Computed values

A 2D slab of indium(II) selenide [R3m, no. 160] (3L) was studied in r2SCAN+rVV10, where its ionization energy equals 5.76 eV. The (11-20) surface of SnGe2Se2Te [P3m1] (6.2 Å film) was studied in PBE, where its ionization energy equals 4.86 eV. Within PBE+D3, a 2D slab of bismuth(III) bromide [P3̄1m, no. 162] (layer number N = 1) is found to have an ionization energy of 7.32 eV. the ordered NbAs₀.₅P₀.₅(010) surface [Imm2, no. 44] (3.4 Å thick film) was studied in PBEsol, where its ionization energy equals 4.92 eV. Experiment gives GaSe (P-6m2) an ionisation energy of 5.4 eV (ultraviolet photoemission in ultrahigh vacuum). A sheet of β-GaSe [P63/mmc] (3 layers) was studied in PBE+D3(BJ), where its ionization energy equals 5.33 eV. Within RPBE, the (010) surface of Na3ScCl6 [P21/c] (10.8 Å film) is found to have an ionization energy of 6.67 eV. Within LDA, a 2D slab of ReNa₂I₆ [R3̄, no. 148] (layer number N = 1) is found to have an ionization energy of 6.14 eV. the scandium orthoaluminate(112̄0) surface [R3c, no. 161] (5.1 Å thick film) was studied in PBE, where its ionization energy equals 6.40 eV. Within r2SCAN, the AlIn₂As₃(100) surface [I4̄m2, no. 119] (4.2 Å thick film) is found to have an ionization energy of 5.42 eV. the wurtzite magnesium telluride(112̄0) surface (16.0 Å thick film) was studied in HSE06, where its ionization energy equals 6.43 eV. Within PBEsol, the ordered Hf₀.₅Ti₀.₅O₂(001) surface [P2₁, no. 4] (15.1 Å thick film) is found to have an ionization energy of 4.44 eV. Within PBE, the fergusonite yttrium orthoniobate(110) surface (4.8 Å thick film) is found to have an ionization energy of 6.20 eV. the ordered AlP₀.₈As₀.₂(100) surface [I4̄, no. 82] (4.4 Å thick film) was studied in revPBE, where its ionization energy equals 5.40 eV. the Bi₄PO₄Cl(010) surface [C2/m, no. 12] (7.8 Å thick film) was studied in PBE, where its ionization energy equals 4.55 eV. the ordered Al₂P₀.₅Sb₀.₅Bi(112̄0) surface [P3m1, no. 156] (10.8 Å thick film) was studied in r2SCAN, where its ionization energy equals 4.78 eV. As measured, AlSb (phase not stated) has an ionisation energy of 5.22 eV (photothreshold). The (10-10) surface of wurtzite AlSb [P63mc] (7.5 Å film) was studied in AM05, where its ionization energy equals 4.74 eV. Within r2SCAN, the B2 caesium hydride(110) surface (13.6 Å thick film) is found to have an ionization energy of 2.97 eV. A 2D slab of ordered Sb₂Se₁.₅Te₁.₅ [Cm, no. 8] (layer number N = 1) was studied in r2SCAN (remark: doubtful), where its ionization energy equals 5.27 eV. Within HSE06@PBE, the sodium tetrathioarsenate(001) surface [P4̄2₁c, no. 114] (7.2 Å thick film) is found to have an ionization energy of 6.99 eV. A 2D slab of ZrSSe [P3m1, no. 156] (4L) was studied in PBE+D3(BJ) (remark: doubtful), where its ionization energy equals 5.69 eV. Experiment gives GaTe (C2/m) an ionisation energy of 4.95 eV. Within HSE06@PBE, a sheet of GaTe [R3m] (3 layers) (remark: doubtful) is found to have an ionization energy of 4.94 eV. Within PBEsol, the SnTiS₄(110) surface [Imma, no. 74] (10.2 Å thick film) is found to have an ionization energy of 6.32 eV. A 2D slab of ZrHf₂Se₆ [P3̄1m, no. 162] (2L) was studied in LDA, where its ionization energy equals 5.70 eV. Within BLYP, the (100) surface of CoNbO4 [C2/m] (11.5 Å film) (remark: doubtful: the cells may differ in a second way, such as a distortion that only some of them made, so their differences needn't come from the stated change) is found to have an ionization energy of 6.59 eV. A sheet of GeCrTe3 [R-3] (2 layers) was studied in r2SCAN+rVV10, where its ionization energy equals 5.20 eV. Within r2SCAN, the NbVO₄(110) surface [I4₁md, no. 109] (9.4 Å thick film) is found to have an ionization energy of 5.67 eV. Within PBEsol, the monoclinic hafnium(IV) oxide(010) surface (10.3 Å thick film) is found to have an ionization energy of 3.64 eV. A 2D slab of Ga₃In₃Se₂Te₄ [Cm, no. 8] (layer number N = 1) was studied in HSE06@PBE (remark: doubtful), where its ionization energy equals 5.61 eV. Within PBE+D3(BJ), a 2D slab of portlandite (CaH₂O₂) (3L) is found to have an ionization energy of 4.80 eV. Measurements on SiO2 (amorphous) find an ionisation energy of 9.4 eV. the silicon(IV) oxide(110) surface [C222₁, no. 20] (13.1 Å thick film) was studied in LDA, where its ionization energy equals 7.15 eV. The (11-20) surface of MgZn3O4 [P3m1] (4.9 Å film) was studied in PBE+D3(BJ), where its ionization energy equals 5.50 eV. Within PBE+D3(BJ), a sheet of MoSeS [C2/m] (1 layer) is found to have an ionization energy of 5.54 eV.